Simulation summary

With r2SCAN meta-GGA, we obtain for CdZnTe2 [I-42d] a volume of 32 Å³/atom.
In the lab, LiGeSe2 (P-1) shows a volume of 23.17 Å³/atom (296 K, diffraction). Calculations on LiGeSe2 [C2/m, No. 12] with r2SCAN meta-GGA yield a volume of 25 Å³/atom.